When Y2CH2 (P-3m1) is measured, a = 3.656, c = 5.997 Å (diffraction). At the DFT (PBEsol) level, trigonal Y2CH2 in P-3m1 shows a lattice constant a of 3.622 Å, a lattice constant c of 5.926 Å, a density of 4.731 g/cm³, a mean distance to the nearest neighbour of 2.324 Å and a shortest distance between two atoms of 2.283 Å.
According to DFT (PBEsol), tetragonal Cd2SnS2Se in I4mm has a lattice constant a of 3.954 Å and a lattice constant c of 16.75 Å.
In the lab, LuNi4Sn (F-43m) shows a = 6.981 Å (diffraction). At the DFT (PBE) level, cubic LuNi4Sn in F-43m shows a lattice constant a of 7.005 Å.
At the DFT (PBEsol) level, Pd substituting for Ni (next to 8 Ni and 4 Pt) in FePt2Ni5 in P4/mmm (5% Pd) shows a lattice constant a of 5.149 Å, a lattice constant c of 3.595 Å, a mean distance from the doped site to its 12 nearest neighbours of 2.613 Å and a change in volume per atom of 1.203 %.
As measured, Te (P3221) has a = 4.457, c = 5.929 Å (selenium type, hexagonal) and a density of 6.24 g/cm³ (hexagonal-rhombohedral, 293 K). According to DFT (PBEsol), trigonal tellurium in P3_221 has a lattice constant a of 4.297 Å, a lattice constant c of 5.950 Å, a density of 6.682 g/cm³, a mean distance to the nearest neighbour of 2.904 Å and a shortest distance between two atoms of 2.904 Å.
Experimentally, Ge (P63/mmc) has a = 3.99, c = 13.107 Å (4-layer polytype, powder X-ray diffraction refinement). Experimentally, Ge (Fd-3m) has a density of 5.323 g/cm³ (at STP). According to DFT (PBEsol), 4H-germanium has a lattice constant a of 4.015 Å, a lattice constant c of 13.16 Å, a density of 5.251 g/cm³, a mean distance to the nearest neighbour of 2.457 Å and a shortest distance between two atoms other than H of 2.454 Å.
According to DFT (PBE), tetragonal Al2PAs in P-4m2 has a lattice constant a of 3.972 Å and a lattice constant c of 5.616 Å.
According to rev-vdW-DF2, tetragonal CuCrTe2 in P-4m2 has a lattice constant a of 4.010 Å, a lattice constant c of 6.074 Å, a density of 6.303 g/cm³, a mean distance to the nearest neighbour of 2.634 Å and a mean spacing of the layers of 6.074 Å.
At the DFT-LDA level, tetragonal Pb2NbTiO6 in P4/mmm shows a lattice constant a of 3.951 Å and a lattice constant c of 7.884 Å.
According to DFT (PBEsol), a Mo-on-Zr substitution in rhombohedral Zr2V3Fe in R-3m (substituted fraction x = 1/8) has a lattice constant a of 5.113 Å, a lattice constant c of 11.98 Å, a mean distance from the doped site to its 16 nearest neighbours of 2.956 Å and a change in volume per atom of -1.621 %.
According to r2SCAN meta-GGA, Mg substituting for Ag in L12 Au3Ag in Pm-3m (1 in 8) has a lattice constant a of 4.118 Å, a mean distance from the doped site to its 12 nearest neighbours of 2.891 Å and a change in volume per atom of -0.135 %.
According to DFT (PBEsol), Ti2MoAl in Fm-3m has a lattice constant a of 6.285 Å, a density of 5.851 g/cm³, a mean distance to the nearest neighbour of 2.721 Å and a shortest distance between two atoms of 2.721 Å.